Simulation summary

| crystal | symmetry | method | atomic volume [Å³/atom] | observed |
|---|---|---|---|---|
| tetragonal Cs₂HgCl₂F₂ | #139 | r2SCAN+rVV10 | 26.7 | - |
| V3Mo2Au | P4/mmm | r²SCAN | 14.9 | - |
| Ba3Ca2Ge2N6 | C2/c | r²SCAN | 18.2 | - |
| tetragonal SrTiIr | #129 | r²SCAN | 25.8 | - |
| rhombohedral ordered Rb₀.₅K₀.₅GaCl₄ | #148 | r2SCAN+rVV10 | 28.9 | - |
| monoclinic Cs₂PuO₂Br₄ | #14 | r2SCAN+rVV10 | 32.5 | - |
| Cs2Zn(N3)4 | Pca21 | r²SCAN | 18.4 | volume 18.31 Å³/atom (diffraction) |
| tetragonal ScMnSb₂ | #129 | r²SCAN | 22.4 | - |